cubic SnMn3 (Fm-3m) / OFR2 (remark: not the ground state) / V/N 14 Å³ per atom; vs expt.: SnMn3 (P63/mmc): volume 15.77 Å³/atom (diffraction)
Hf2ZrCo4Ge2Si2 (Immm) / DFT (PBEsol) / V/N 14 Å³ per atom
orthorhombic NbSi (Cmmm) / LAK / V/N 16 Å³ per atom
orthorhombic Al2O3 (Pbca) / DFT (PBEsol) / V/N 8 Å³ per atom; vs expt.: Al2O3 (R-3c): volume 8.50 Å³/atom (diffraction)
K2Na2PoS (P4/nmm) / r2SCAN meta-GGA / V/N 31 Å³ per atom
triclinic C6H7BrO3 (P1) / HSE06+D3 / V/N 10 Å³ per atom
rhombohedral AlGa2Ni4Y (R-3m) / SevenNet-0 (machine-learned potential) / V/N 15 Å³ per atom
triclinic C15H10Te2 (P-1) / rVV10 / V/N 12 Å³ per atom
monoclinic Al6NiCoRh4 (C2/m) / SOGGA11 / V/N 13 Å³ per atom
Ta3Zr2Fe2 (C2/m), -1.2% biaxial strain in the (001) plane / DFT (PBEsol) / V/N 17 Å³ per atom
TiW2Mo4Al (R3m), R3m order with 50% unlike pairs / DFT (PBEsol) / V/N 15 Å³ per atom
rhombohedral In2Ga5PBi6 (R3m) / DFT (PBEsol) / V/N 32 Å³ per atom
rhombohedral InDySe2 (R-3m) / MS0 / V/N 28 Å³ per atom
hexagonal Hg3Ta (P-6m2) / DFT-LDA / V/N 19 Å³ per atom
tetragonal PtCdBa (P4/nmm), ε_biax = -1.2% in the (001) plane / PET-OMAD-S (machine-learned potential) / V/N 26 Å³ per atom
Ba2ScBiTi2O9 (Cmmm) / SevenNet-0+D3(BJ) (machine-learned potential) / V/N 13 Å³ per atom
monoclinic NiCoC2 (Pm) / DFT (PBEsol) / V/N 8 Å³ per atom
monoclinic WNbSe4 (Pm) / r²SCAN+D3(BJ) / V/N 21 Å³ per atom
orthorhombic HgCd4S4Te (Imm2) / WC / V/N 27 Å³ per atom
hexagonal PbCuLa (P6_3mc), ε_biax = -0.75% in the (10-10) plane / r2SCAN meta-GGA / V/N 25 Å³ per atom
Sc3Cd2In (P4/mmm), -1.2% biaxial strain in the (100) plane / r2SCAN meta-GGA / V/N 22 Å³ per atom
Sr2YInTe4 (P2/m) / mBEEF / V/N 36 Å³ per atom
SiF4 (C2/c) / CHGNet 0.3.0+D3(BJ) (machine-learned potential) / V/N 15 Å³ per atom; vs expt.: SiF4 (I-43m): volume 15.83 Å³/atom (diffraction)
L10 FePt (P4/mmm), at 4 GPa / MEAM (force field) / V/N 13 Å³ per atom; vs expt.: FePt (P4/mmm) at ambient pressure: volume 13.70 Å³/atom (diffraction)